Computed values

Within DFT-PBEsol, FeGaO<sub>3</sub> [Pm-3m] is found to have a net spin moment of 0.51 Bohr magnetons per atom. In experiments on FeGaO3 (orthorhombic Pc2_1n, Pna21), the saturation moment per atom is 0.09 μB (ceramic, 5 K, vibrating sample magnetometry). Mn<sub>2</sub>Rb<sub>2</sub>Sb<sub>2</sub>O<sub>7</sub> [Imm2] was studied in PBE+U, where its net spin moment equals 0.61 Bohr magnetons per atom. Within DFT-PBEsol, MnHfSr<sub>2</sub>O<sub>6</sub> [I4/m] is found to have a net spin moment of 0.30 Bohr magnetons per atom. MnCs<sub>2</sub>Te<sub>2</sub> [Ibam] (uniaxial strain ε = -3% along [010]) was studied in DFT-r2SCAN, where its net spin moment equals 1.00 Bohr magnetons per atom. Within DFT-PBEsol, RuFeZn2 [P4/mmm] (at 6 GPa) (remark: doubtful) is found to have a net spin moment of 0.80 Bohr magnetons per atom. Within DFT-PBEsol, VCr<sub>2</sub>As<sub>2</sub>I<sub>2</sub> [C2/m] (biaxially strained by -1% in the (001) plane) is found to have a net spin moment of 1.25 Bohr magnetons per atom. Within LAK, Cu<sub>3</sub>Co [Cmmm] is found to have a net spin moment of 0.47 Bohr magnetons per atom. Within DFT-PBE, FeRu [Pm-3m] is found to have a net spin moment of 1.50 Bohr magnetons per atom. Mo6Co7 [R-3m] (+0.8% biaxial strain in the (0001) plane) was studied in DFT-PBEsol, where its net spin moment equals 0.13 Bohr magnetons per atom. Within DFT-r2SCAN, TiMn<sub>2</sub>Ca<sub>3</sub>O<sub>8</sub> [P1] is found to have a net spin moment of 0.29 Bohr magnetons per atom. InCrO3 [R3c] (+2% biaxial strain in the (10-10) plane) was studied in DFT-HSE06, where its net spin moment equals 0.60 Bohr magnetons per atom. Within DFT-PBEsol, NiCoW<sub>2</sub> [P4/mmm] (remark: not the ground state) is found to have a net spin moment of 0.08 Bohr magnetons per atom. Ti<sub>2</sub>TaHfO<sub>8</sub> [Cmmm] was studied in TPSS, where its net spin moment equals 0.08 Bohr magnetons per atom. NbZr<sub>4</sub>CrN<sub>6</sub> [P-3m1] was studied in DFT-PBEsol, where its net spin moment equals 0.16 Bohr magnetons per atom. Within WC, ordered Na<sub>0.5</sub>Li<sub>0.5</sub>FeBi [P4mm] is found to have a net spin moment of 0.81 Bohr magnetons per atom. Within PW91, RuRhCo2 [P4/mmm] is found to have a net spin moment of 0.54 Bohr magnetons per atom. Within DFT-r2SCAN, Mg4V6WO16 [I-43m] is found to have a net spin moment of 0.44 Bohr magnetons per atom. CuFeO<sub>4</sub> [Amm2] was studied in rev-vdW-DF2, where its net spin moment equals 0.05 Bohr magnetons per atom. Within DFT (LDA), NiMn<sub>2</sub>O<sub>3</sub> [P-3m1] is found to have a net spin moment of 0.00 Bohr magnetons per atom. NiMnNa<sub>2</sub>O<sub>4</sub> [I-4m2] ((100) plane strained biaxially by -2.4%, remaining dimensions unchanged) was studied in DFT-PBE, where its net spin moment equals 0.41 Bohr magnetons per atom. RuCo3Si4 [R3] (+1.5% biaxial strain in the (10-10) plane) was studied in DFT-PBE, where its net spin moment equals 0.12 Bohr magnetons per atom. Within revTPSS, hexagonal FeSe [P63/mmc] (-0.75% biaxial strain in the (0001) plane) is found to have a net spin moment of 1.20 Bohr magnetons per atom. SnRuSr<sub>2</sub>O<sub>6</sub> [P4/mbm] was studied in DFT-PBEsol, where its net spin moment equals 0.14 Bohr magnetons per atom. MnBaOF<sub>4</sub> [Fdd2] was studied in PBE+U, where its net spin moment equals 0.43 Bohr magnetons per atom. Within DFT-r2SCAN, a sheet of WVS2Te2 (+3% biaxial strain in its plane) is found to have a net spin moment of 0.08 Bohr magnetons per atom. Within DFT-PBE, a nanosheet of manganese phosphorus trisulfide (remark: not the ground state) is found to have a net spin moment of 1.00 Bohr magnetons per atom. GeFe<sub>2</sub>O<sub>4</sub> [Fd-3m] was studied in DFT-PBE, where its net spin moment equals 1.14 Bohr magnetons per atom. AlFe<sub>2</sub>W [Fm-3m] (at the lattice parameters of NbFe<sub>2</sub>Al) was studied in DFT-PBEsol, where its net spin moment equals 0.23 Bohr magnetons per atom. Cr<sub>4</sub>Na<sub>3</sub>O<sub>8</sub> [Pmmn] was studied in PBE+U, where its net spin moment equals 0.73 Bohr magnetons per atom. Within DFT-PBEsol, MnIr [P4/mmm] (remark: not the ground state) is found to have a net spin moment of 0.52 Bohr magnetons per atom. Within DFT-PBEsol, Fe<sub>2</sub>Pt [P-3m1] is found to have a net spin moment of 1.97 Bohr magnetons per atom. Within DFT-PBEsol, Ti<sub>3</sub>WO<sub>8</sub> [C2/m] (biaxially strained by +1% in the (001) plane) (remark: doubtful: the run may have ended in a false, metastable or unconverged electronic or spin state) is found to have a net spin moment of 0.06 Bohr magnetons per atom.